Computed values

Ti₃WAl₂C₂ (titanium tungsten aluminum carbide) in P3m1, No. 156 by DFT-PBEsol => resistivity ρ at 300 K 33.8 μΩ cm
MoP in P-6m2 by DFT (r2SCAN) => resistivity ρ at 300 K 11.1 μΩ cm
OsO₂ (osmium oxide) in P4₂/mnm, No. 136 by DFT-PBEsol => resistivity ρ at 300 K 30.7 μΩ cm [experiment: resistivity 60 μΩ cm (single crystal, 300 K, approximate)]
intermetallic NbWMo in I4mm, No. 107 by DFT (r2SCAN) => resistivity ρ at 300 K 3.9 μΩ cm
B2 RuTi in Pm3̄m, No. 221, 4.5 GPa by DFT-PBEsol => resistivity ρ at 300 K 4.8 μΩ cm
intermetallic WMoIrPt in Pmm2, No. 25 by DFT-PBEsol => resistivity ρ at 300 K 11.8 μΩ cm
AlB2-type ScB2 in P6/mmm, +1.6% biaxial strain in the (10-10) plane by DFT-PBEsol => resistivity ρ at 300 K 8.7 μΩ cm [experiment: unstrained ScB2 (P6/mmm): resistivity 55 μΩ cm (293 K, approximate, read from a figure)]
rock-salt LaS in Fm-3m, at 0.5 GPa by DFT-PBEsol => resistivity ρ at 300 K 14.1 μΩ cm [experiment: LaS (NaCl type, Fm-3m) at ambient pressure: resistivity 30 μΩ cm]
HfTaC2 in P4/mmm, 1 + 1 superlattice by DFT (r2SCAN) => resistivity ρ at 300 K 17.9 μΩ cm
B2 CuPd in Pm3̄m, No. 221, biaxially strained by +3% in the (110) plane, cell otherwise fixed by DFT-PBEsol => resistivity ρ at 300 K 5.4 μΩ cm [experiment: unstrained CuPd (Pm-3m): resistivity 5.48 μΩ cm (polycrystal, 295 K, resistometry)]
MoSi2-type PdTi₂, +1.5% isotropic strain within the (001) plane by DFT (r2SCAN) => resistivity ρ at 300 K 15.9 μΩ cm
rock-salt YSe in Fm3̄m, No. 225 by DFT-PBEsol (remark: doubtful) => resistivity ρ at 300 K 30.0 μΩ cm